Calculations on MgAlCH in P4/mmm (-1.5% uniaxial strain along [110]) with PBEsol yield a volume of 10 Å³/atom.

With LDA, we obtain for LiAl7 in No. 187 a volume of 16 Å³/atom.

With PBEsol, we obtain for Fe2Co3Ni3 in No. 99 ((110) plane strained biaxially by +3%) a strain normal to the (110) plane of -1.769 %.

Calculations on LaInS3 in P3m1 with PET-OMat-S (machine-learned potential) yield an energy of formation of -1.2 eV/atom.

With LDA, we obtain for HgCoO2 in No. 160 (remark: not the ground state; doubtful: it includes the strain energy of another functional's geometry) an energy of formation of -0.6 eV/atom.

With SevenNet-0 (machine-learned potential), we obtain for Ta2Nb2VMoN6 in No. 174 an energy of formation of -0.7 eV/atom.

Calculations on antiperovskite Sr3SnO in No. 221 with PBEsol yield an energy of formation of -1.6 eV/atom.

With PBEsol, we obtain for MgZnSc4Se8 in No. 216 (under biaxial strain of -3% in the (001) plane, other dimensions fixed) a calculated band gap of 0.3 eV.

With SevenNet-l3i5+D3(BJ) (machine-learned potential), we obtain for ordered Mg0.75Zn0.25O in No. 12 an energy of formation of -2.5 eV/atom.

With B3PW91, we obtain for LiCuBr2 in No. 115 ((001) plane strained biaxially by +1.5%) a calculated band gap of 3.0 eV.

With rSCAN, we obtain for a sheet of Hf2TeSeS2 an ionization energy of 5.9 eV.

Calculations on ZrTi9Ge6 in Amm2 (+1.6% biaxial strain in the (010) plane, other dimensions held) with PBE yield a calculated band gap of 0.0 eV.

Calculations on Pb2ZrTiO6 in No. 225 with PBE (remark: doubtful: the cell is unstable against strain in DFT) yield an elastic constant C11 of 289.4 GPa, an elastic constant C12 of 103.7 GPa, an elastic constant C44 of -52.44 GPa, a shear modulus (Hill average) of 33.86 GPa, a Young's modulus (Hill average) of 95.05 GPa and a Poisson's ratio (Hill average) of 0.404. In experiments on PbZr0.5Ti0.5O3 (alloy), the shear modulus is 30 GPa (ceramic, sample possibly porous).

Calculations on Ca2BiTaO6 in No. 25 with LAK (remark: doubtful) yield a hole mass (harmonic mean over directions) of 1.231 m_e.

Calculations on B2 IrAl in No. 221 (under 2 GPa) with r2SCAN yield a lattice constant a of 2.986 Å, a density of 13.67 g/cm³, a mean distance to the nearest neighbour of 2.586 Å, a shortest distance from Ir to its first shell of neighbours of 2.586 Å, a longest distance from Ir to its first shell of neighbours of 2.586 Å and a change in volume of -0.771 %. In the lab, IrAl (B2, Pm-3m) at ambient pressure shows a = 2.977 Å. In the lab, IrAl (Pm-3m) at ambient pressure shows a density of 13.709 g/cm³ (X-ray).

Calculations on HfMoN2 in No. 164 (+1.5% uniaxial strain parallel to [1-100]) with SCAN yield a density of states within about 0.2 eV of the Fermi level of 0.322 states/eV per atom.

Calculations on SbFeO3 in No. 161 ((0001) plane strained biaxially by -0.5%) with PBEsol yield a lattice constant a of 5.532 Å, a lattice constant c of 13.86 Å, a density of 6.121 g/cm³, a mean distance to the nearest neighbour of 1.952 Å, a shortest distance from Fe to its first shell of neighbours of 1.917 Å and a longest distance from Fe to its first shell of neighbours of 2.137 Å.

With r2SCAN, we obtain for Cu3VSe2S2 in Cmm2 (+1.2% biaxial strain in the (010) plane) a longest distance from Se to its first shell of neighbours of 2.419 Å and a strain normal to the (010) plane of -0.841 %.

Calculations on Si2CGe in No. 8 with PBEsol yield a density of states within about 0.4 eV of the Fermi level of 0.188 states/eV per atom.

Calculations on In3AlP4 in P-43m (+1.2% biaxial strain in the (001) plane) with PBE0@PBE yield a calculated smallest direct gap of 2.391 eV. Experiment gives In3AlP4 (alloy, P63mc) a band gap of 2.05 eV (nanostructure, 300 K, cathodoluminescence).

With MACE-MPA-0 (machine-learned potential), we obtain for Li2TaNbS6 in No. 146 an energy of formation of -0.9 eV/atom.

With PBE+D3(BJ), we obtain for β-InSe a lattice constant a of 4.020 Å, a lattice constant c of 16.71 Å, a density of 5.503 g/cm³, a mean distance to the nearest neighbour of 2.655 Å, a shortest distance from Se to its first shell of neighbours of 2.655 Å and a longest distance from Se to its first shell of neighbours of 2.655 Å. Measurements on InSe (P63/mmc) find a = 4.005, c = 16.66 Å (beta polytype, hexagonal, single crystal, X-ray diffraction) and a density of 5.55 g/cm³ (hexagonal).

With PBE0@PBE, we obtain for HInO2 in No. 31 (under biaxial strain of -3.6% in the (001) plane, other dimensions fixed) a calculated smallest direct gap of 4.415 eV. When HInO2 (Pmn21) is measured, the optical gap is 3.7 eV (at an unstated temperature, by diffuse reflectance, on a powder).

With vdW-DF2, we obtain for a sheet of GaSe (both in-plane lattice constants changed by +2.25%) an electron affinity of 5.2 eV.